First-principles data

| Compound | Space group | System | experiment | Functional | Remark | Result |
|---|---|---|---|---|---|---|
| Zr₃Pd₂Ni₂Bi₂As₂ | Pm | - | - | PET-OMat-S (machine-learned potential) | - | G_H 36.67 GPa; isotropic Young's modulus in the Voigt–Reuss–Hill (VRH) scheme 98.25 GPa; polycrystalline Poisson's ratio ν (Hill average) 0.340; polycrystalline longitudinal sound velocity 4.074 km/s; speed of sound (shear waves, polycrystal) 2.007 km/s; Debye temperature derived from elastic moduli 249.6 K |
| In3Al2BP6 | P3m1 | - | - | MACE-MPA-0 (machine-learned potential) | - | G_H 28.11 GPa; isotropic Young's modulus in the Voigt–Reuss–Hill (VRH) scheme 75.39 GPa; elastic constant C11 113.2 GPa; elastic constant C12 65.77 GPa; elastic constant C13 50.18 GPa; elastic constant C33 155.7 GPa |
| LiAg₄ | Immm | - | - | SevenNet-l3i5 (machine-learned potential) | - | G_H 15.67 GPa; isotropic Young's modulus in the Voigt–Reuss–Hill (VRH) scheme 43.82 GPa; polycrystalline Poisson's ratio ν (Hill average) 0.398; polycrystalline longitudinal sound velocity 3.334 km/s; speed of sound (shear waves, polycrystal) 1.372 km/s; Debye temperature derived from elastic moduli 178.1 K |
| åkermanite (dicalcium magnesium disilicate) | - | - | C11 175 GPa (295 K, piezoelectric resonance), C13 66 GPa (295 K, piezoelectric resonance), C33 151 GPa (295 K, piezoelectric resonance) | SevenNet-0 (machine-learned potential) | - | G_H 31.05 GPa; isotropic Young's modulus in the Voigt–Reuss–Hill (VRH) scheme 82.89 GPa; elastic constant C11 128.8 GPa; elastic constant C12 86.23 GPa; elastic constant C13 45.02 GPa; elastic constant C33 144.3 GPa |
| bismuth tantalate | P2/c | in the unit cell of InTaO₄ | - | SevenNet-l3i5+D3(BJ) (machine-learned potential) | - | G_H 44.84 GPa; isotropic Young's modulus in the Voigt–Reuss–Hill (VRH) scheme 120.0 GPa; polycrystalline Poisson's ratio ν (Hill average) 0.338; polycrystalline longitudinal sound velocity 4.239 km/s; speed of sound (shear waves, polycrystal) 2.097 km/s; Debye temperature derived from elastic moduli 303.4 K |
| MgMnRh₂ | Fm-3m | in the unit cell of MgTaRh₂ | - | PET-OMat-S (machine-learned potential) | - | G_H 41.65 GPa; isotropic Young's modulus in the Voigt–Reuss–Hill (VRH) scheme 107.1 GPa; elastic constant C11 115.4 GPa; elastic constant C12 67.51 GPa; elastic constant C44 60.37 GPa; polycrystalline Poisson's ratio ν (Hill average) 0.286 |
| Ga₂B₆N₅P₃ | P3m1 | - | - | MACE-MPA-0 (machine-learned potential) | - | G_H 79.51 GPa; isotropic Young's modulus in the Voigt–Reuss–Hill (VRH) scheme 210.5 GPa; elastic constant C11 287.7 GPa; elastic constant C12 157.7 GPa; elastic constant C13 117.2 GPa; elastic constant C33 447.7 GPa |
| Ni₂Ru₂Al₅Si₃ | Fmm2 | - | - | PET-OMat-S (machine-learned potential) | - | G_H 32.52 GPa; isotropic Young's modulus in the Voigt–Reuss–Hill (VRH) scheme 90.27 GPa; polycrystalline Poisson's ratio ν (Hill average) 0.388; polycrystalline longitudinal sound velocity 6.005 km/s; speed of sound (shear waves, polycrystal) 2.571 km/s; Debye temperature derived from elastic moduli 349.6 K |
| MgHg2ZnTe4 | I-4 | - | - | MACE-MPA-0 (machine-learned potential) | - | G_H 15.11 GPa; isotropic Young's modulus in the Voigt–Reuss–Hill (VRH) scheme 39.88 GPa; elastic constant C11 48.96 GPa; elastic constant C12 30.19 GPa; elastic constant C13 30.94 GPa; elastic constant C33 49.19 GPa |
| ScTi₃N₄ | P6₃/mmc | - | - | MACE-MPA-0 (machine-learned potential) | - | G_H 159.3 GPa; isotropic Young's modulus in the Voigt–Reuss–Hill (VRH) scheme 391.4 GPa; elastic constant C11 461.5 GPa; elastic constant C12 128.8 GPa; elastic constant C13 133.5 GPa; elastic constant C33 447.6 GPa |
| ZnBr₃ | C2 | in the unit cell of CdBr₃ | - | PET-OMat-S (machine-learned potential) | doubtful: it relaxed to a cell whose proportions differ from the given one's by over 8% | G_H 2.35 GPa; isotropic Young's modulus in the Voigt–Reuss–Hill (VRH) scheme 5.10 GPa; polycrystalline Poisson's ratio ν (Hill average) 0.084; polycrystalline longitudinal sound velocity 1.333 km/s; speed of sound (shear waves, polycrystal) 0.898 km/s; Debye temperature derived from elastic moduli 83.05 K |
| Ti6W5Ru | Immm | - | - | PET-OMat-S (machine-learned potential) | - | G_H 32.89 GPa; isotropic Young's modulus in the Voigt–Reuss–Hill (VRH) scheme 93.09 GPa; polycrystalline Poisson's ratio ν (Hill average) 0.415; polycrystalline longitudinal sound velocity 4.455 km/s; speed of sound (shear waves, polycrystal) 1.695 km/s; Debye temperature derived from elastic moduli 228.1 K |
| Nb4Co3Ni3Ga2 | Pm | - | - | PET-OMat-S (machine-learned potential) | - | G_H 85.29 GPa; isotropic Young's modulus in the Voigt–Reuss–Hill (VRH) scheme 221.5 GPa; polycrystalline Poisson's ratio ν (Hill average) 0.299; polycrystalline longitudinal sound velocity 5.776 km/s; speed of sound (shear waves, polycrystal) 3.095 km/s; Debye temperature derived from elastic moduli 432.9 K |
| Cd₂Ge₂Sb₃P | C2 | - | - | MACE-MPA-0 (machine-learned potential) | - | G_H 12.67 GPa; isotropic Young's modulus in the Voigt–Reuss–Hill (VRH) scheme 34.36 GPa; polycrystalline Poisson's ratio ν (Hill average) 0.356; polycrystalline longitudinal sound velocity 3.252 km/s; speed of sound (shear waves, polycrystal) 1.540 km/s; Debye temperature derived from elastic moduli 166.4 K |
| Na₂SiMoN₄ | I-4 | - | - | PBEsol | - | G_H 45.95 GPa; isotropic Young's modulus in the Voigt–Reuss–Hill (VRH) scheme 115.7 GPa; elastic constant C11 149.2 GPa; elastic constant C12 30.51 GPa; elastic constant C13 62.33 GPa |
| La₃AsS₃ | P2₁/m | - | - | SOGGA | - | G_H 27.15 GPa; isotropic Young's modulus in the Voigt–Reuss–Hill (VRH) scheme 71.52 GPa; polycrystalline Poisson's ratio ν (Hill average) 0.317; polycrystalline longitudinal sound velocity 4.479 km/s; speed of sound (shear waves, polycrystal) 2.319 km/s; Debye temperature derived from elastic moduli 255.7 K |